DFT results

PBE+D2 gives MoSTe in R3m (at 4 GPa) a volume of 19.8 Å³/atom. PET-OMAD-S+D3(BJ) (machine-learned potential) gives PbZrN₂ in P3m1, trigonal (under 4.5 GPa pressure) a volume of 17.3 Å³/atom. PBEsol predicts that TiSn₃S₄Se₄ in C2/m, monoclinic has a volume of 23.7 Å³/atom. PBE predicts that PbGe₉ in Imm2, orthorhombic (uniaxial strain ε = -4.5% along [100]) has a volume of 25.0 Å³/atom. PBEsol gives hexagonal chromium disilicide a volume of 11.6 Å³/atom. Measurements on it find a volume of 12.02 Å³/atom (diffraction). PBE predicts that Ti₂Nb₂Co₅Ni in P4/mmm, tetragonal has a volume of 13.2 Å³/atom. PBEsol gives IrCoNiSi₆ in P3m1, trigonal a volume of 13.6 Å³/atom. PET-OMat-S (machine-learned potential) gives CoAu₃AgCd₃ in P4mm, tetragonal (uniaxial strain ε = -0.8% along [001]) a volume of 18.1 Å³/atom. CHGNet 0.3.0 (machine-learned potential) predicts that MgLa2TiO6 in P21/c has a volume of 12.5 Å³/atom. In experiments on it, the volume is 12.10 Å³/atom (diffraction). PBEsol predicts that Mg₄ZnS₅ in C2/m, monoclinic has a volume of 17.4 Å³/atom. vdW-DF-C09 predicts that BaAl₂ZrO₆ in P4/mmm, tetragonal has a volume of 10.5 Å³/atom. PET-MAD-S 1.6+D3(BJ) (machine-learned potential) gives In2PAs in P-4m2 a volume of 26.7 Å³/atom.